Computed values

[EAM (force field)] FeCo4Cu3 (Pmmm) (remark: without LO-TO splitting): top zone-centre optical mode = 301 1/cm
[DFT (PBEsol)] AuNi₄In (Cmmm, orthorhombic) (remark: without LO-TO splitting): top zone-centre optical mode = 242 1/cm
[DFT (PBEsol)] Ag₂ZnSiTe₄ (I-4, tetragonal) (remark: without LO-TO splitting): top zone-centre optical mode = 334 1/cm
[SevenNet-0 (machine-learned potential)] BeCu₃O₄ (P-43m, cubic) (remark: without LO-TO splitting): top zone-centre optical mode = 631 1/cm
[MACE-MPA-0 (machine-learned potential)] Ti2Nb5 (C2/m) (remark: without LO-TO splitting): top zone-centre optical mode = 184 1/cm
[HSE06 hybrid DFT] La₃Au₂ (R-3c, rhombohedral) (remark: without LO-TO splitting): top zone-centre optical mode = 128 1/cm
[DFT (PBEsol)] SnHg₃Se₂Te₂ (Cmm2, orthorhombic) (remark: without LO-TO splitting): top zone-centre optical mode = 169 1/cm
[rVV10] SnTiPt₂Se₈ (P2/m, monoclinic) (remark: without LO-TO splitting): top zone-centre optical mode = 220 1/cm
[MACE-MPA-0 (machine-learned potential)] Nb₂V₂CN₃ (Cmmm, orthorhombic) (remark: without LO-TO splitting): top zone-centre optical mode = 650 1/cm
[r2SCAN meta-GGA] MgHg₃SeTe₃ (R3m, rhombohedral) (remark: without LO-TO splitting): top zone-centre optical mode = 243 1/cm
[WC] MgMnBr6 (P312) (remark: without LO-TO splitting): top zone-centre optical mode = 254 1/cm
[SevenNet-l3i5+D3(BJ) (machine-learned potential)] C₆H₆INO (P2₁, monoclinic) (remark: without LO-TO splitting): top zone-centre optical mode = 3181 1/cm
[MACE-MPA-0+D3(BJ) (machine-learned potential)] InSbS3 (P3m1) (remark: without LO-TO splitting): top zone-centre optical mode = 312 1/cm
[DFT (PBEsol)] Nb₃MoAl₂C₂ (P3m1, trigonal) (remark: without LO-TO splitting): top zone-centre optical mode = 658 1/cm
[r2SCAN meta-GGA] FeRh₄ZnSn₂ (P4/mmm, tetragonal) (remark: not the ground state; without LO-TO splitting): top zone-centre optical mode = 228 1/cm
[PET-MAD-S 1.6 (machine-learned potential)] SrGeH6 (R-3m) (remark: without LO-TO splitting): top zone-centre optical mode = 1712 1/cm
[optB88-vdW] tetragonal CsO₂, +2.4% biaxial strain in the (001) plane (remark: without LO-TO splitting): top zone-centre optical mode = 1113 1/cm [experiment: unstrained CsO2 (I4/mmm): highest zone-centre phonon = 1136 cm⁻¹ (single crystal, Raman)]
[DFT (PBEsol)] WPt4Ni3 (I4/mmm) (remark: without LO-TO splitting): top zone-centre optical mode = 236 1/cm
[PET-MAD-S 1.6 (machine-learned potential)] Cd₄SSe₂Te (P4/mmm, tetragonal) (remark: without LO-TO splitting): top zone-centre optical mode = 266 1/cm
[PET-OMAD-S (machine-learned potential)] Ti₄PbSiC₂ (P-6m2, hexagonal) (remark: without LO-TO splitting): top zone-centre optical mode = 629 1/cm
[DFT (PBEsol)] Ta₆Pt₇ (R-3m, rhombohedral) (remark: without LO-TO splitting): top zone-centre optical mode = 282 1/cm
[SevenNet-0 (machine-learned potential)] CsAsO₂ (P3₁21, trigonal) (remark: without LO-TO splitting): top zone-centre optical mode = 757 1/cm
[PET-OMat-S (machine-learned potential)] Fe₆GaCd (P4/mmm, tetragonal) (remark: without LO-TO splitting): top zone-centre optical mode = 264 1/cm
[PET-MAD-S 1.6 (machine-learned potential)] Rb₂Ag₂TiSe₄ (C222, orthorhombic) (remark: without LO-TO splitting): top zone-centre optical mode = 317 1/cm
[r2SCAN+D3(BJ)-ATM] Ba₂GaNbO₆ (P4/mmm, tetragonal) (remark: without LO-TO splitting): top zone-centre optical mode = 695 1/cm
[PET-OMat-S (machine-learned potential)] LuMn₆Se₈ (Fm-3m, cubic) (remark: not the ground state; without LO-TO splitting): top zone-centre optical mode = 225 1/cm
[r2SCAN meta-GGA] ZrVCu2Sn4 (P4mm) (remark: without LO-TO splitting): top zone-centre optical mode = 210 1/cm
[r2SCAN meta-GGA] HgMg₃S₄ (R3m, rhombohedral) (remark: without LO-TO splitting): top zone-centre optical mode = 396 1/cm
[PET-OMat-S (machine-learned potential)] CuAg₃Au₃In₅ (P3m1, trigonal) (remark: without LO-TO splitting): top zone-centre optical mode = 189 1/cm
[PET-OMat-S (machine-learned potential)] MoPd₇Pt (Imm2, orthorhombic) (remark: without LO-TO splitting): top zone-centre optical mode = 206 1/cm
[PET-MAD-S 1.6+D3(BJ) (machine-learned potential)] SrSiV2O8 (P-3m1) (remark: without LO-TO splitting): top zone-centre optical mode = 1034 1/cm
[DFT (PBEsol)] CaNiSi₂ (P6₃/mmc, hexagonal) (remark: without LO-TO splitting): top zone-centre optical mode = 354 1/cm